Simulation summary

[GGA-PBEsol] ordered Hf0.75Zr0.25 (Pmm2), -1.2% biaxial strain parallel to (010): near-Fermi-level density of states (DOS, window half-width ≈ 0.2 eV) = 0.848 states/eV per atom, Fermi velocity averaged over the Fermi surface = 3.136 10⁵ m/s, energy relative to the unstrained structure = 4.051 meV/atom, average of the two in-plane principal stresses (tension taken as positive) = -2.440 GPa
[PET-MAD-S 1.6 (machine-learned potential)] ordered AlP0.75As0.25 (Pmm2): bulk modulus B_0 = 76 GPa
[revTPSS] ordered Zr0.5Ti0.5Si (Pmc21): near-Fermi-level density of states (DOS, window half-width ≈ 0.2 eV) = 0.282 states/eV per atom
[RPBE] ordered Ga0.4In0.6P (Imm2) (remark: doubtful: it includes the strain energy of another functional's geometry): formation energy = -0.28 eV/atom
[rVV10] PbWS2Se2 (Cm): ⟨d⟩ from the Pb site to its 6 NNs = 2.963 Å
[GFN1-xTB (tight binding)] rutile (TiO2), +1.5% biaxial strain parallel to (001): hole effective mass (harmonic mean over directions) = 0.892 m0, energy relative to the unstrained structure = 2.902 meV/atom, average of the two in-plane principal stresses (tension taken as positive) = 3.235 GPa [experiment: unstrained TiO2 (anatase, I41/amd): hole mass 0.8 m_e]
[PBE+U] LaMnGe2O7 (Cmme): largest atomic spin magnetic moment = 3.860 Bohr magnetons
[GGA-PBEsol] Hf2Zr3MoN6 (Cm), -2.25% (100) biaxial strain, out-of-plane dimension fixed: near-Fermi-level density of states (DOS, window half-width ≈ 0.4 eV) = 0.344 states/eV per atom
[PBE+D3(BJ)] ordered W0.5Mo0.5Se2 (Pmma), +1% biaxial strain parallel to (100): lowest optical-branch frequency at the BZ center (negative for an imaginary mode) = 27.26 cm-1, average high-frequency dielectric constant = 13.80, direction-averaged n(0) = 3.715
[CHGNet 0.3.0 (machine-learned potential)] fluorite-type LuH2, +1% biaxial strain parallel to (111) (remark: without LO-TO splitting): highest phonon wavenumber at q = 0 (without LO–TO splitting) = 793 cm-1 [experiment: unstrained LuH2 (Fm-3m): highest zone-centre phonon 1200 cm⁻¹ (powder, Raman spectroscopy)]
[MACE-MPA-0 (machine-learned potential)] MgHfTi2 (Pmm2), pressurized to 8 GPa: V/N = 18.0 Å3/atom
[CHGNet 0.3.0+D3(BJ) (machine-learned potential)] ZrI4 (P-43m), -2% biaxial strain parallel to (001): energy relative to the unstrained structure = 1.325 meV/atom, average of the two in-plane principal stresses (tension taken as positive) = -0.244 GPa